First-principles data

r2SCAN+U gives magnesium orthovanadate (Cmce) a mass per unit volume of 3.51 g cm⁻³ and a ΔE vs. competing phases of -28 meV atom⁻¹. As measured, it has a density of 3.473 g/cm³ (orthorhombic, calculated from X-ray cell).

r2SCAN predicts that ThPd2 (I4/mmm) has a mass per unit volume of 11.76 g cm⁻³, a ΔE vs. competing phases of -8 meV atom⁻¹, an E_coh per atom of 5.63 eV per atom and an electronic DOS g(EF) of 0.37 per eV per atom.

r2SCAN predicts that a neutral S vacancy in SrMnHf2S6 (C2/m) has a vacancy-induced change in total magnetic moment of 0.25 Bohr magnetons.

r2SCAN gives Ru2Al2Si (I4mm) a formation enthalpy of -0.78 eV per atom.

r2SCAN+rVV10 gives Al2OTe2 (P-3m1) a K0 of 26 GPa.

r2SCAN gives Mg3Zn16AlO(OH)20F19 (P1) a self-trapping energy EST of a hole of 1.45 eV and a hole polaron level above the VBM of 3.00 eV.

r2SCAN gives BaSr3Al8 (Pmm2) a volume per atom of 25.7 A^3/atom.

r2SCAN gives the CaLaSi2(001) surface (Pmmn) (another cut of the same face) a work function φ of 2.30 eV.

r2SCAN+rVV10 predicts that the defect chalcopyrite zinc gallium telluride(100) surface (I-4) has an ionization potential of 5.47 eV.

r2SCAN predicts that Lu12AlZr10O38(PO4) (Cm) has a mass per unit volume of 6.18 g cm⁻³ and an E_coh per atom of 7.17 eV per atom.

r2SCAN+rVV10 gives PbMn2O6 (P-31m) a K0 of 190 GPa.

r2SCAN gives the (211) surface of Cr2RhO6 (P42/mnm) a work function φ of 6.12 eV.

r2SCAN predicts that the NbNiAg(001) surface (P4/nmm) (treated as non-magnetic) has a work function φ of 4.56 eV.

r2SCAN predicts that H3P5O9 (P-1) has a volume per atom of 16.3 A^3/atom.

r2SCAN+rVV10 gives Mg3In2Cl8 (R-3m) a mass per unit volume of 2.76 g cm⁻³, a ΔE vs. competing phases of 40 meV atom⁻¹ and an E_coh per atom of 3.45 eV per atom.

r2SCAN predicts that LiMgSbO4 (I-42d) has a net spin moment of 0.00 Bohr magnetons per atom.

r2SCAN+rVV10 gives Rb2Zn6O7 (Pnnm) a volume per atom of 13.2 A^3/atom.

rev-vdW-DF2 predicts that PdSiSe3 (P4212) has a volume per atom of 23.8 A^3/atom.

HSE06 predicts that MgPH (Ama2) has a net spin moment of 0.00 Bohr magnetons per atom.

r2SCAN gives CaFe2O4-type calcium gallate a volume per atom of 10.3 A^3/atom. Experiment gives CaGa2O4 (P21/c) a volume of 13.29 Å³/atom (diffraction).

r2SCAN predicts that the Zn2GeS4(100) surface (I-42m) has a γ_surf of 0.45 J m-2.

HSE06 gives Zn2AlPN4 (Pc) a formation enthalpy of -0.78 eV per atom.

r2SCAN predicts that Bi2O3 (Cmcm) (no spin) has a mass per unit volume of 8.63 g cm⁻³ and an E_coh per atom of 3.87 eV per atom. Measurements on Bi2O3 (P21/c) find a cohesive energy of 3.61 eV per atom (heats of formation). Measurements on Bi2O3 (α (bismite), P21/c) find a density of 9.371 g/cm³ (298 K, X-ray density).

r2SCAN+rVV10 gives aluminum monotelluride (C2/m) a mass per unit volume of 4.06 g cm⁻³, a ΔE vs. competing phases of 3 meV atom⁻¹ and an E_coh per atom of 3.55 eV per atom.

HSEsol predicts that CuMg7Hg23BS32 (Cm) has a volume per atom of 23.7 A^3/atom.

r2SCAN predicts that Na2Pd3Pt3GeSi3 (Pm) has a net spin moment of 0.00 Bohr magnetons per atom.

r2SCAN+rVV10 predicts that silver antimony selenide (P4/mmm) has a net spin moment of 0.00 Bohr magnetons per atom.

HSE06 predicts that TiSnO3 (R-3) has a calculated bandgap of 2.51 eV. In experiments on it, the band gap is 1.82 eV (powder, diffuse reflectance).

r2SCAN predicts that the Y3As5O12(3-2-12) surface (R3) (remark: perhaps lowered by a distortion) has a γ_surf of 0.69 J m-2.

r2SCAN predicts that CuIn3P2S2 (P-4m2) has a r2SCAN high-frequency relative permittivity of 9.94.

HSE06 predicts that r-boron nitride (R3m) has a calculated bandgap of 5.55 eV. Measurements on it find an optical gap of 5.95 eV (3-layer polytype, 8 K, micro-photoluminescence).

HSE06 gives Ca3Cu12SnO16 (C2/m) a formation enthalpy of -1.11 eV per atom.